Simulation summary

1T-VS2, +2.25% shear strain between [11-20] and [0001] | HSE06+D3(BJ) (remark: without LO-TO splitting) | highest zone-center phonon: 443 cm-1 [measured: unstrained VS2 (P-3m1): highest zone-centre phonon 390 cm⁻¹ (powder, 5 K, far-infrared absorption in a CsI pellet)]
PbGeSTe (Cm, No. 8) | r2SCAN (remark: without LO-TO splitting) | highest zone-center phonon: 267 cm-1
MgCs2H4 (I4/mmm, No. 139) | LDA (remark: without LO-TO splitting) | highest zone-center phonon: 1073 cm-1
rhombohedral WS2 | rVV10 (remark: without LO-TO splitting) | highest zone-center phonon: 412 cm-1 [measured: WS2 (P63/mmc): highest zone-centre phonon 438.3 cm⁻¹ (powder, 300 K, infrared reflectance)]
ZnHg2SeTe2 (Imm2, No. 44), at 1.5 GPa | r2SCAN (remark: without LO-TO splitting) | highest zone-center phonon: 184 cm-1
Nb5Ag (Cmmm), +3% uniaxial strain along [100], other dimensions held | r2SCAN (remark: without LO-TO splitting) | highest zone-center phonon: 222 cm-1
Sn3PbSi2 (Imm2) | PBEsol (remark: without LO-TO splitting) | highest zone-center phonon: 317 cm-1
FeMnCo2Sc2Ge4 (C222, No. 21) | PBEsol (remark: not the ground state; without LO-TO splitting) | highest zone-center phonon: 354 cm-1